WNb in Pm-3m
functional: PBEsol
mean atomic volume: 16 Å³/atom

Cu6SnMoS8 in Pm, +1% biaxial strain in the (001) plane
functional: PBEsol
mean atomic volume: 19 Å³/atom

MoPI in P-6m2
functional: PBE+D3(BJ)
mean atomic volume: 20 Å³/atom

In2GaAlS6 in R3
functional: PBE
mean atomic volume: 20 Å³/atom

ZrSiO4 in F222
functional: PBE
mean atomic volume: 19 Å³/atom
experiment: ZrSiO4 (I41/amd): volume = 10.90 Å³/atom (diffraction)

ordered Sn0.125Si0.375Ge0.5 in P3m1, -1% biaxial strain in the (11-20) plane
functional: PBEsol
mean atomic volume: 23 Å³/atom

Ca2Ga2O5 in Ima2
functional: SevenNet-0 (machine-learned potential)
mean atomic volume: 13 Å³/atom

CdZnTe2 in Cm, -3% biaxial strain in the (001) plane
functional: MACE-MPA-0+D3(BJ) (machine-learned potential)
mean atomic volume: 31 Å³/atom